DFT results

Within PBE+D3(BJ), GeSc$_2$Se$_2$Te$_2$ [R$\bar{3}$m] (under an applied pressure of 2 GPa) is found to have an a of 3.713 Å, a unit cell dimension c of 44.83 Å, a mass density of 5.359 g/cm3, an average nearest-neighbour interatomic distance of 2.656 Å, a shortest Te–neighbor distance in the first coordination shell of 2.774 Å and a maximum first-shell Te–neighbour separation r$_{max}$ of 2.774 Å. Within r²SCAN, NaYbS$_2$ [R$\bar{3}$m] (uniaxial strain ∥ [0001]: -2%) is found to have an a of 3.907 Å, a unit cell dimension c of 19.37 Å, a mass density of 5.061 g/cm3, an average nearest-neighbour interatomic distance of 2.734 Å, a shortest Na–neighbor distance in the first coordination shell of 2.862 Å and a maximum first-shell Na–neighbour separation r$_{max}$ of 2.862 Å. Measurements on unstrained NaYbS2 (R-3m) find a = 3.904 Å (tabulated as the in-plane octahedron edge). Within GGA-PBE, La$_3$TiAl$_2$O$_9$ [P4/mmm] (uniaxial strain ∥ [110]: -2%) is found to have an a of 3.836 Å, a unit cell dimension c of 11.67 Å, a mass density of 6.409 g/cm3, an average nearest-neighbour interatomic distance of 2.061 Å, a shortest La–neighbor distance in the first coordination shell of 2.678 Å and a maximum first-shell La–neighbour separation r$_{max}$ of 2.790 Å. Within r²SCAN, gamma-Li$_3$VO$_4$ is found to have an a of 10.81 Å, a cell parameter along the b axis of 6.302 Å, a unit cell dimension c of 5.042 Å, a mass density of 2.626 g/cm3 and an average nearest-neighbour interatomic distance of 1.799 Å. Mo3Nb3Al2C4 [P-3m1] (-1.5% uniaxial strain along [11-20]) was studied in GGA-PBE, where its a equals 3.078 Å, its unit cell dimension c equals 19.00 Å, its mass density equals 7.192 g/cm3, its average nearest-neighbour interatomic distance equals 2.254 Å, its shortest Al–neighbor distance in the first coordination shell equals 2.801 Å and its maximum first-shell Al–neighbour separation r$_{max}$ equals 3.078 Å. Within PBE+D3(BJ), ordered WSe$_{0.5}$Te$_{1.5}$ [P$\bar{3}$m1] (under an applied pressure of 4 GPa) is found to have an a of 3.381 Å, a unit cell dimension c of 26.11 Å, a mass density of 10.65 g/cm3, an average nearest-neighbour interatomic distance of 2.643 Å, a shortest Te–neighbor distance in the first coordination shell of 2.693 Å and a maximum first-shell Te–neighbour separation r$_{max}$ of 2.700 Å. Within GGA-PBEsol, Ba$_2$SrTi$_3$O$_9$ [P4mm] (under biaxial strain of -1.2% in the (001) plane) is found to have an a of 3.898 Å, a unit cell dimension c of 12.22 Å, a mass density of 5.812 g/cm3, an average nearest-neighbour interatomic distance of 2.064 Å, a shortest Ti–neighbor distance in the first coordination shell of 1.814 Å and a maximum first-shell Ti–neighbour separation r$_{max}$ of 2.295 Å. PBr$_3$ [P6$_3$] (under biaxial strain of -1% in the (0001) plane) was studied in r2SCAN+D3(BJ), where its a equals 6.581 Å, its unit cell dimension c equals 7.063 Å, its mass density equals 3.393 g/cm3, its average nearest-neighbour interatomic distance equals 2.237 Å, its shortest Br–neighbor distance in the first coordination shell equals 2.237 Å and its maximum first-shell Br–neighbour separation r$_{max}$ equals 2.237 Å. Measurements on unstrained PBr3 (Pnma) find a density of 3.47 g/cm³ (from unit cell). Within r²SCAN, Li$_{13}$Sn$_5$ [P$\bar{3}$m1] (under an applied pressure of 3 GPa) is found to have an a of 4.554 Å, a unit cell dimension c of 16.61 Å, a mass density of 3.806 g/cm3, an average nearest-neighbour interatomic distance of 2.722 Å, a shortest Li–neighbor distance in the first coordination shell of 2.686 Å and a maximum first-shell Li–neighbour separation r$_{max}$ of 3.313 Å. Experimentally, Li13Sn5 (P-3m1) at ambient pressure has a density of 3.46 g/cm³. Experimentally, Li13Sn5 (trigonal, P-3m1) at ambient pressure has a = 4.7, c = 17.12 Å. Cs$_4$CdNi$_3$F$_{12}$ [R$\bar{3}$m] (under biaxial strain of +3.6% in the (0001) plane) was studied in r²SCAN, where its a equals 6.428 Å, its unit cell dimension c equals 29.22 Å, its mass density equals 4.994 g/cm3, its average nearest-neighbour interatomic distance equals 2.257 Å, its shortest Cd–neighbor distance in the first coordination shell equals 2.287 Å and its maximum first-shell Cd–neighbour separation r$_{max}$ equals 2.287 Å. Measurements on unstrained Cs4CdNi3F12 (R-3m) find a = 6.21, c = 30 Å (diffraction). Sr5V2BiO10 [Cm] was studied in PBE+U, where its a equals 7.822 Å, its cell parameter along the b axis equals 7.773 Å, its unit cell dimension c equals 9.749 Å and its lattice angle β of the conventional cell equals 113.6 °. Within GGA-PBE, CdIn$_2$GeO$_6$ [P$\bar{6}$m2] (under an applied pressure of 8 GPa) is found to have an a of 3.490 Å, a unit cell dimension c of 12.17 Å, a mass density of 6.606 g/cm3, an average nearest-neighbour interatomic distance of 1.990 Å, a shortest Cd–neighbor distance in the first coordination shell of 2.015 Å and a maximum first-shell Cd–neighbour separation r$_{max}$ of 2.015 Å. Within GGA-PBEsol, hcp Y is found to have an a of 3.598 Å, a unit cell dimension c of 5.562 Å, a mass density of 4.735 g/cm3 and an average nearest-neighbour interatomic distance of 3.471 Å. Measurements on Y (P63/mmc) find a = 3.647, c = 5.731 Å (diffraction) and a density of 4.47 g/cm³. Within GGA-PBEsol, BaCd$_2$S$_3$ [Cmmm] is found to have an a of 5.212 Å, a cell parameter along the b axis of 15.12 Å, a unit cell dimension c of 4.145 Å, a mass density of 4.661 g/cm3, an average nearest-neighbour interatomic distance of 2.634 Å and a shortest Ba–neighbor distance in the first coordination shell of 3.257 Å. ordered CdS$_{0.5}$Se$_{0.5}$ [P3m1] (uniaxial strain ∥ [0001]: -1.5%) was studied in GGA-PBE, where its a equals 4.311 Å, its unit cell dimension c equals 6.902 Å, its mass density equals 5.021 g/cm3, its average nearest-neighbour interatomic distance equals 2.594 Å, its shortest Se–neighbor distance in the first coordination shell equals 2.654 Å and its maximum first-shell Se–neighbour separation r$_{max}$ equals 2.679 Å. BiCoS$_3$ [P4mm] (uniaxial strain ∥ [001]: -2%) was studied in GGA-PBEsol, where its a equals 4.100 Å, its mass density equals 6.244 g/cm3, its average nearest-neighbour interatomic distance equals 2.294 Å, its shortest Bi–neighbor distance in the first coordination shell equals 2.799 Å, its maximum first-shell Bi–neighbour separation r$_{max}$ equals 3.050 Å and its average lateral strain equals 0.964 %. Within r²SCAN, ordered SnS$_{1.5}$Se$_{0.5}$ [Imm2] (under biaxial strain of +1.5% in the (001) plane) is found to have an a of 7.536 Å, a cell parameter along the b axis of 7.638 Å, a unit cell dimension c of 10.40 Å, a mass density of 4.576 g/cm3, an average nearest-neighbour interatomic distance of 2.591 Å and a shortest Sn–neighbor distance in the first coordination shell of 2.564 Å. Within r2SCAN+D3(BJ), Mo3ReS8 [Pmm2] is found to have an a of 3.163 Å, a cell parameter along the b axis of 12.28 Å, a unit cell dimension c of 5.501 Å, a mass density of 5.676 g/cm3, an average nearest-neighbour interatomic distance of 2.390 Å and a shortest Re–neighbor distance in the first coordination shell of 2.362 Å. Within GGA-PBEsol, InGaAlN$_3$ [P3m1] (uniaxial strain ∥ [0001]: +1.2%) is found to have an a of 3.258 Å, a unit cell dimension c of 16.26 Å, a mass density of 5.632 g/cm3, an average nearest-neighbour interatomic distance of 1.971 Å, a shortest N–neighbor distance in the first coordination shell of 1.879 Å and a maximum first-shell N–neighbour separation r$_{max}$ of 2.188 Å. Within GGA-PBEsol, In$_3$ScO$_6$ [R3] (under biaxial strain of -0.75% in the (0001) plane) is found to have an a of 5.423 Å, a unit cell dimension c of 14.62 Å, a mass density of 6.494 g/cm3, an average nearest-neighbour interatomic distance of 2.097 Å, a shortest O–neighbor distance in the first coordination shell of 2.061 Å and a maximum first-shell O–neighbour separation r$_{max}$ of 2.268 Å. Within GGA-PBEsol, AgSeVO$_5$ [Pbcm] (under biaxial strain of -0.75% in the (100) plane) is found to have an a of 4.008 Å, a cell parameter along the b axis of 20.21 Å, a unit cell dimension c of 5.216 Å, a mass density of 4.996 g/cm3, an average nearest-neighbour interatomic distance of 1.776 Å and a shortest V–neighbor distance in the first coordination shell of 1.618 Å. SrSnPb$_2$ [P4/mmm] was studied in r²SCAN, where its a equals 4.956 Å, its unit cell dimension c equals 4.965 Å, its mass density equals 8.451 g/cm3, its average nearest-neighbour interatomic distance equals 3.505 Å, its shortest Pb–neighbor distance in the first coordination shell equals 3.505 Å and its maximum first-shell Pb–neighbour separation r$_{max}$ equals 3.508 Å. Within LDA, trigonal Te [P3121] is found to have an a of 4.280 Å, a unit cell dimension c of 5.943 Å, a mass density of 6.742 g/cm3 and an average nearest-neighbour interatomic distance of 2.911 Å. Experiment gives it a = 4.457, c = 5.927 Å (hexagonal) and a density of 6.232 g/cm³ (298 K). Within GGA-PBEsol, Ga$_4$Al$_3$SbAs$_6$ [R3m] (under an applied pressure of 1.5 GPa) is found to have an a of 4.029 Å, a unit cell dimension c of 69.10 Å, a mass density of 4.775 g/cm3, an average nearest-neighbour interatomic distance of 2.449 Å and a mean distance between the antimony site and the 4 closest atoms of 2.566 Å.